When HfMnSb2 (space group P-3m1, no. 164) is calculated with SevenNet-0 (machine-learned potential), the mean atomic volume is 22.8 Å3/atom.

We ran DFT (PBEsol) on MgPb4S5 (space group R-3m, no. 166) (external pressure of 0.5 GPa) and found that its mean atomic volume is 23.9 Å3/atom.

When GaInTeS5 (space group P1, no. 1) is calculated with PET-OMAD-S (machine-learned potential), the mean atomic volume is 27.0 Å3/atom.

We ran HSE06 hybrid DFT on V2B3 (space group Cmcm, no. 63) (+2% [100] uniaxial strain) and found that its mean atomic volume is 8.2 Å3/atom. Experimentally, unstrained V2B3 (Cmcm) has a volume of 8.41 Å³/atom (diffraction).

When RuGe2 (space group C2/m) (at 5 GPa) is calculated with PET-OMAD-S (machine-learned potential), the mean atomic volume is 14.8 Å3/atom.

We ran SCAN+rVV10 on Li2NaO9 (space group Imm2, no. 44) and found that its mean atomic volume is 9.9 Å3/atom.

We ran DFT (PBEsol) on CsBrF2 (space group Pnnm, no. 58) ((010) plane strained biaxially by +1.5%) and found that its mean atomic volume is 27.8 Å3/atom.

We ran DFT-LDA on SbGaO2S (space group P4mm, no. 99) and found that its mean atomic volume is 15.0 Å3/atom.